Calculated properties

compound; space group; case; experiment; functional; remark; result
orthorhombic Al3GaP4; Amm2; neutral V_P (next to 4 Al), cell size N_atoms = 32; -; r²SCANh; -; "theoretical widest gap near the Fermi level 1.153 eV; theoretical gap between filled and empty levels 0.552 eV; net spin moment of the cell 1 μB; largest spin moment on one atom 0.090 μB"
Zr2WVC4; R3m; (11-20) surface, 7.9 Å film; -; PBEsol; -; work function 3.68 eV
rhombohedral cadmium chloride (CdCl2); R-3m; 2D form, 1-layer slab; bulk CdCl2 (R-3m): band gap = 6.4 eV (single crystal, near-normal-incidence reflectance); r2SCAN; -; theoretical band gap 4.68 eV
hexagonal AlZrMg (10-10); P-62m; t_film = 13.6 Å; -; WC; doubtful: it includes the strain energy of another functional's geometry; surface energy 1.67 J/m²
tetragonal Al2Ag2Y (110); P4/nmm; t_film = 8.5 Å; -; N12; -; density of states within about 0.2 eV of the Fermi level 0.614 states/eV per atom
monoclinic Mg2SiGeO6; C2/m; -; -; PBEsol; -; formation energy -2.38 eV per atom
hexagonal SnPd2 (10-10); P-62m; t_film = 19.2 Å; -; r2SCAN; -; surface energy 1.33 J/m²
Be2La2O5; C2/c; P substituting for O (site 3 of 4), 1 in 20; -; PBEsol; -; "net spin moment of the cell 1 μB; largest spin moment on one atom 0.301 μB"
hexagonal Co3U2Si (10-10); P63/mmc; t_film = 4.4 Å; -; LDA; doubtful: it includes the strain energy of another functional's geometry; surface energy 2.73 J/m²
tetragonal AgPt6Hf; P4/mmm; -; -; PET-OMat-S (machine-learned potential); -; volume 16.2 Å³ per atom
monoclinic Pt2SSe2Te; P21; 2D form, 1-layer slab; -; HSE06; doubtful; mean electron effective mass 0.62 electron masses
triclinic B5P2AsSb2; P1; -; -; HSE06; -; formation energy -0.04 eV per atom